First-principles data

## (112̄0) ZrNbCN surface in R3m, rhombohedral, 8.0 Å thick layer
DFT-r2SCAN results
calculated band gap: 0.0 eV

## InGaP6O18 in P1
DFT-PBE results
formation energy: -2.1 eV/atom

## NaYS₂ (sodium yttrium sulfide) in R3̄m, rhombohedral, (112̄0)-oriented surface, 3.9 Å thick layer
HSE06@PBE results
electron affinity: 2.2 eV

## TiNbO4 in Cmmm
DFT-PBEsol results
volume: 11 Å³/atom

## Sr2SnTiO6 in P4/mmm
DFT-PBE results
remark: doubtful: it includes the strain energy of another functional's geometry
formation energy: -2.6 eV/atom

## (010) Pb₄SSeTe₂ surface in C2/m, monoclinic, 11.0 Å thick layer
DFT-r2SCAN results
calculated band gap: 0.4 eV

## TaC (tantalum monocarbide), (001) thin film, slab thickness of about 11 Å
optB88-vdW results
density of states within about 0.2 eV of the Fermi level: 0.367 states/eV per atom

## tungsten molybdenum silicide W₂MoSi₆ in Fmmm, orthorhombic
SevenNet-0 (machine-learned potential) results
shear modulus (Hill average): 62.43 GPa
Young's modulus (Hill average): 170.8 GPa

## cadmium zinc oxide CdZnO₂ in P3m1, trigonal, (112̄0)-oriented surface, 10.1 Å thick layer
HSE06+D3(BJ) results
calculated band gap: 2.0 eV

## FeNi₃ZnAl₃ intermetallic in P4mm, tetragonal
DFT-PBE results
volume: 12 Å³/atom

## In₂GaP₂As in Imm2, orthorhombic
DFT-PBEsol results
lattice constant a: 4.082 Å
lattice constant b: 4.100 Å
lattice constant c: 17.50 Å

## NaFeAs (sodium iron arsenide), (100) thin film, slab thickness of about 14 Å, surface indexed in the ordered cell
DFT-PBE results
remark: doubtful
density of states within about 0.2 eV of the Fermi level: 0.859 states/eV per atom

## Ga₆AsSb₅ in Pmm2, orthorhombic, zinc-for-gallium substitution (site 1 of 4), substituted fraction x = 1/12
PW91 results
remark: doubtful: it includes the strain energy of another functional's geometry
substitution energy: 0.6 eV

## WSeS in P-3m1
HSE06@PBE results
calculated widest gap near the Fermi level: 1.325 eV
calculated gap between filled and empty levels: 1.325 eV
experiment: WSeS (P3m1): optical gap 1.9 eV (film, 1 layer, 0 K, photoluminescence)

## GeSb₂Se₂Te₂, bismuth-for-tellurium substitution (3-fold site) in a sheet, substituted fraction x = 1/8
DFT-PBE results
remark: doubtful
work function: 4.7 eV

## TiAl in P-3m1, (10-10) surface, 10.2 Å film
DFT-PBEsol results
remark: doubtful: it includes the strain energy of another functional's geometry
surface energy: 1.6 J/m2

## Sn₄S₅Se₃ in Cm, monoclinic
DFT-PBEsol results
calculated widest gap near the Fermi level: 0.503 eV
calculated gap between filled and empty levels: 0.503 eV
experiment: SnS1.25Se0.75 (alloy, P-3m1): optical gap 1.71 eV (300 K, piezoreflectance)

## niobium tantalum carbide NbTaC₂ in P4/mmm, tetragonal
DFT-PBE results
volume: 11 Å³/atom

## Pt2GeSi in Pmn21, (100) surface, 3.6 Å film
DFT (LDA) results
density of states within about 0.2 eV of the Fermi level: 0.585 states/eV per atom

## AlBN2 in P3m1
DFT-PBEsol results
calculated band gap: 4.0 eV

## W₄S₅Te₃ in Pm, monoclinic, neutral tellurium vacancy defect (site 1 of 3), 24-atom host supercell
PBE+D3(BJ) results
mean outward shift of the defect site's first shell of neighbours: -0.128 Å
largest shift of a host atom: 0.169 Å

## TiNbRu₂ intermetallic in P4/mmm, tetragonal, (110)-oriented surface, 8.6 Å thick layer
DFT-r2SCAN results
surface energy: 2.4 J/m2

## Fe₂TeSO₈F₂ in C2, monoclinic
SevenNet-0 (machine-learned potential) results
remark: not the ground state
transverse speed of sound in a polycrystal: 2.754 km/s
elastic Debye temperature: 381.1 K

## stishovite (silicon dioxide) in P4₂/mnm, tetragonal, (100)-oriented surface, 6.4 Å thick layer
HSE06@PBE results
ionization potential: 10.1 eV
experiment: SiO2 (amorphous): ionisation energy 9.4 eV